Rb2PuCl6 (P63mc): calculated and measured properties

Volume: calculated: r2SCAN+rVV10 29.65 Å³/atom | experiment: 31.11 Å³/atom (diffraction)